DFT results

C2FeMn5 (Pmn2_1, orthorhombic), at p = 6 GPa by LDA → density of states within about 0.4 eV of the Fermi level 1.129 states/eV per atom
FeIrTa2V4 (Pm, monoclinic) by HSE06 → density of states within about 0.2 eV of the Fermi level 0.420 states/eV per atom
MgNb2Pt9 (P4/mmm, tetragonal) by HISS → density of states within about 0.4 eV of the Fermi level 0.247 states/eV per atom
ordered In2.5Al0.5N2P (P3m1, trigonal), under uniaxial strain of +1% in the [11-20] direction by PBEsol → volume 17.5 Å³/atom
monoclinic aluminium niobate (C2/m, monoclinic), under uniaxial strain of +0.75% in the [010] direction by DD-PBE0 → theoretical band gap 6.03 eV
orthorhombic CsPbBr3 (Pnma) by r²SCAN-L → volume 37.9 Å³/atom; vs experimental value: volume = 39.83 Å³/atom (diffraction)
AgHg3Nb6 (Amm2, orthorhombic) by r²SCAN+SOC → density of states within about 0.2 eV of the Fermi level 0.527 states/eV per atom
CeInPd2 (Fm-3m, cubic) by PBEsol (remark: doubtful) → density of states within about 0.2 eV of the Fermi level 1.852 states/eV per atom
Pt8Cu3AgGa4 (Immm) by r²SCAN → longest distance from Cu to its first shell of neighbours 2.961 Å
C10H10Cl2CdN6O2 (P-1, triclinic) by rVV10 → volume 10.7 Å³/atom
CaIn2Sb (P4/mmm, tetragonal) by HSE06 → density of states within about 0.2 eV of the Fermi level 0.398 states/eV per atom
Cd5FeY (P4/mmm, tetragonal) by HSE12 (remark: not the ground state) → theoretical band gap 0.00 eV